Calculated properties

crystal; symmetry; functional; formation energy per atom [eV/atom]; experiment
monoclinic Ga2Al3BN2As4; Cm, No. 8; PBEsol; -0.18; -
tetragonal Zr2Al; I4/mcm, No. 140; r2SCAN+SOC; -0.37; -
tetragonal Pt3Al; I4/mcm, No. 140; PET-OMat-S (machine-learned potential); -0.70; Pt3Al (P4/mbm): formation enthalpy = -280 kJ/mol, or -0.7255 eV/atom (quoted from the de Boer 1988 and Pretorius 1991 compilations)
tetragonal In4GeSb2S; I-42m, No. 121; HSE06; -0.23; -
hexagonal YZnGa; P63mc, No. 186; HSE06; -0.68; -
tetragonal TaNiTi2; P4/mmm, No. 123; PET-OMat-S (machine-learned potential); -0.19; -
hexagonal HfTaCSb; P63mc, No. 186; LDA; -0.65; -
hexagonal Ti4InC2P; P-6m2, No. 187; PET-OMat-S (machine-learned potential); -0.87; -